Simulation summary

rhombohedral In6Au2CuPd3 (space group R-3) by OFR2 → formation energy -0.33 eV/atom
monoclinic K4H2SeSI2 (space group Pm) by r2SCAN+D3(BJ)-ATM → formation energy -1.30 eV/atom
Sr2HfSe4 (space group I4/mmm) by MACE-MPA-0 (machine-learned potential) → formation energy -1.64 eV/atom
rhombohedral AgInSeTe (space group R-3m) by PET-OMat-S (machine-learned potential) → formation energy -0.25 eV/atom
rhombohedral In3Te (space group R-3m) by PBEsol+D3(BJ) (remark: doubtful: it includes the strain energy of another functional's geometry) → formation energy -0.05 eV/atom
orthorhombic RhB2 (space group Pmmn) by PET-OMAD-S (machine-learned potential) → formation energy -0.19 eV/atom
VRh2Ga (space group Fm-3m) by RPA@PBEsol (remark: doubtful: it includes the strain energy of another functional's geometry) → formation energy -0.57 eV/atom
Sr2CaAg (space group P4mm) by PBEsol+D3(BJ) (remark: doubtful: it includes the strain energy of another functional's geometry) → formation energy -0.07 eV/atom
monoclinic HgMgSe2 (space group Cm) by PBEsol → formation energy -0.70 eV/atom
rhombohedral TaAlCa2O6 (space group R-3) by r2SCAN+D3(BJ)-ATM → formation energy -3.40 eV/atom
rhombohedral AlGa2Tl2As5 (space group R3m) by HSE06 → formation energy -0.24 eV/atom
hexagonal CuAuBa2P2 (space group P-6m2) by PBEsol → formation energy -0.85 eV/atom
tetragonal CdCsSb (space group P4/nmm) by r2SCAN → formation energy -0.53 eV/atom
Al4P2AsSb (space group Pmm2) by PET-OMAD-S+D3(BJ) (machine-learned potential) → formation energy -0.32 eV/atom
hexagonal BiCaLi (space group P63mc) by LDA → formation energy -0.69 eV/atom
Na3NbS2Se2 (space group Fmm2) by r2SCAN → formation energy -1.24 eV/atom
rhombohedral Cd4STe3 (space group R3m) by PET-OMat-S (machine-learned potential) → formation energy -0.47 eV/atom
tetragonal CuZr2Hf (space group P4/mmm) by optB88-vdW → formation energy -0.11 eV/atom
monoclinic SnZnPbMgTe4 (space group P2/m) by optB88-vdW (remark: doubtful: it includes the strain energy of another functional's geometry) → formation energy -0.43 eV/atom
rhombohedral AgSr2Sb (space group R-3m) by r2SCAN → formation energy -0.81 eV/atom
monoclinic Ta2Se5 (space group C2/c) by AM05 (remark: doubtful: it includes the strain energy of another functional's geometry) → formation energy -0.50 eV/atom
hexagonal rubidium dichloroiodate (RbICl2) (space group P63/mmc) by r2SCAN+SOC → formation energy -1.31 eV/atom; vs measured: RbICl2 (Pnma): formation enthalpy = -491.3 kJ/mol (powder, reaction calorimetry with aqueous silver nitrate)
hexagonal AlNb2TaB8 (space group P6/mmm) by HSE06 (remark: doubtful: it includes the strain energy of another functional's geometry) → formation energy -0.59 eV/atom
spinel trizirconium tetranitride by HSE06 → formation energy -1.65 eV/atom
orthorhombic SnRb2As2 (space group Ibam) by AM05 (remark: doubtful: it includes the strain energy of another functional's geometry) → formation energy -0.39 eV/atom
orthorhombic PtFrH2 (space group Cmcm) by PBEsol → formation energy -0.30 eV/atom
triclinic Al5Zn (space group P-1) by HSE06 (remark: doubtful: it includes the strain energy of another functional's geometry) → formation energy 0.02 eV/atom
In3GaP3Sb (space group Pmm2) by optB88-vdW (remark: doubtful: it includes the strain energy of another functional's geometry) → formation energy -0.17 eV/atom
tetragonal AlCuNi2 (space group P4/mmm) by PBEsol → formation energy -0.42 eV/atom; vs measured: AlCuNi2 (alloy, Pm-3m): formation enthalpy = -155.6 kJ/mol (high-temperature direct reaction calorimetry)
trigonal Ru3P2 (space group P-3m1) by RPA@r2SCAN → formation energy -0.44 eV/atom
monoclinic ZrTeS4 (space group C2/m) by rVV10 → formation energy -0.86 eV/atom
monoclinic TlSeO3F (space group P21/m) by N12 (remark: doubtful: it includes the strain energy of another functional's geometry) → formation energy -1.01 eV/atom